When Li3BiO3 (P-1) is measured, the volume is 12.51 Å³/atom (diffraction).
Task: estimate the HSEsol result for Li3BiO3 (R-3).
Answer: cell volume per atom 13.0 A^3/atom

Q: What does r2SCAN+rVV10 give for K2CsP (F-43m)?
A: The net magnetic moment μ is 0.00 Bohr magnetons per atom.

Q: What does r2SCAN meta-GGA give for EuCaF4 (I4_1/amd)?
A: The maximum magnetic moment on an individual atom is 6.77 μB, the magnetization is 0.92 T and the energy advantage of parallel spin alignment over the best alternative arrangement is 1 meV per magnetic atom.

Q: What does r2SCAN meta-GGA give for Zn3NiCo4Sc2 (R-3m)?
A: The heat of formation is -0.13 eV/atom.

Q: What does r2SCAN+rVV10 give for Ag3Rb3Sb2 (R-3m)?
A: The ρ is 5.21 g/cm³, the signed distance to the hull of all other phases (positive above) is -16 meV/atom and the E_coh per atom is 2.59 eV/atom.

Q: What does r2SCAN meta-GGA give for CoNa2O3 (Cm) (remark: the magnetic order is undecided)?
A: The maximum magnetic moment on an individual atom is 0.69 μB, the magnetization is 0.19 T, the absolute DOS spin polarization at E_F is 100 % and the energy advantage of parallel spin alignment over the best alternative arrangement is 1 meV per magnetic atom.

Q: What does r2SCAN+D3 give for Ta3SBr7 (Cm)?
A: The calculated lowest direct bandgap is 1.02 eV.

Q: What does DFT (PBE) give for Cu3GdS3 (R-3)?
A: The cell volume per atom is 18.0 A^3/atom.